According to r2SCAN, Cu2HgSiSe2S2 (C2) has a ΔEf of -0.42 eV per atom. According to r²SCANh, Y18Cu6TiSi5S42 (R3) has a ΔEf of -1.83 eV per atom. According to r2SCAN, CaZnSn (P6_3/mmc) has a ΔEf of -0.57 eV per atom. At the HSE06 level, Bi6O8Se (R-3) shows a ΔEf of -1.02 eV per atom. According to r²SCAN+rVV10, AgCdInSe3 (Cm) has a ΔEf of -0.56 eV per atom. According to r²SCAN+rVV10, Li3BaAg (P2_1/m) has a ΔEf of -0.05 eV per atom. According to r²SCANh, LiZn14Ge16AsO48 (R3) (NM calculation) has a ΔEf of -1.75 eV per atom. At the r2SCAN level, ordered In0.75Ga1.25O3 (Ia-3d) shows a ΔEf of -1.96 eV per atom. According to r²SCAN+rVV10, Cs2AgNbS4 (Fddd) has a ΔEf of -1.24 eV per atom. At the r²SCAN+rVV10 level, B1 NaBr shows a ΔEf of -1.80 eV per atom. Experimentally, it has a formation enthalpy of -361 kJ/mol, or -1.871 eV/atom (compiled standard enthalpy). According to HSE06, AgScSe2 (P-3m1) has a ΔEf of -1.28 eV per atom. According to r2SCAN, Ni2Pd4As3 (Amm2) has a ΔEf of -0.32 eV per atom.